First-principles data

cubic TiAlLaSrO6 (210) surface (F-43m) / DFT (r2SCAN) / γ_surf: 1.7 J m⁻²
orthorhombic AgTmSe2 (Pnma) / derived from a search for surface states (r²SCAN) (remark: may differ on a face or cut of like energy; 4f levels left out) / fraction of the bulk semilocal band gap retained at the surface: 98 %
rhombohedral Sc2ON (10-14) surface (R-3m) / DFT (r2SCAN) / γ_surf: 1.4 J m⁻²
orthorhombic Au14Zr32C16PS (Amm2) / DFT (r2SCAN) / mass density: 9.14 g/cc / E_hull (compound itself excluded from the hull): 79 meV atom⁻¹ / cohesive energy per atom: 6.42 eV atom⁻¹ / electronic DOS g(EF): 0.65 per eV per atom
Ba2BiO2(AsO4) (Cmc21) / DFT (r2SCAN) / V/N: 19 Å3/atom
tetragonal BeHg3S4 (I-42m) / hybrid DFT (HSE06) / calculated Eg: 1.4 eV
monoclinic La3Si2O (C2/c) / DFT (r2SCAN) / mass density: 5.35 g/cc / E_hull (compound itself excluded from the hull): 84 meV atom⁻¹ / cohesive energy per atom: 5.50 eV atom⁻¹ / electronic DOS g(EF): 0.55 per eV per atom
orthorhombic MoWTe4 (Pmma) / vdW-DF-cx / net magnetic moment μ: 0.0 Bohr magnetons per atom
cotunnite HfO2 / DFT (r2SCAN) / V/N: 10 Å3/atom [experiment: HfO2 (P21/c): volume = 11.53 Å³/atom (diffraction)]
monoclinic Ti12O25 (C2/m) / DFT (r2SCAN) / elastic shear modulus: 70 GPa / modulus of elasticity: 188 GPa
orthorhombic Ta2Ti2Al3La4Ba2CsO22 (Cmcm) / hybrid DFT (HSE06) / calculated Eg: 3.4 eV
orthorhombic GaIn5Pt3Rb (001) surface (Pmmn) / r²SCAN+rVV10 / work function φ: 1.8 eV
cubic Ba4Fe6O16Se (I-43m) / r²SCAN+rVV10 / mass density: 4.06 g/cc / E_hull (compound itself excluded from the hull): 64 meV atom⁻¹ / cohesive energy per atom: 5.30 eV atom⁻¹
rhombohedral Hf2CN (10-14) surface (R-3m) / DFT (r2SCAN) / γ_surf: 1.7 J m⁻²
monoclinic GaCa3NaSb2Te2 (P2_1/c) / DFT (r2SCAN) / mass density: 4.31 g/cc / E_hull (compound itself excluded from the hull): 37 meV atom⁻¹ / cohesive energy per atom: 3.40 eV atom⁻¹
Na2Ba3HgAs2S2 (P-3m1), neutral S vacancy / DFT (r2SCAN) / change in total supercell magnetisation on introducing a vacancy: 0.87 μB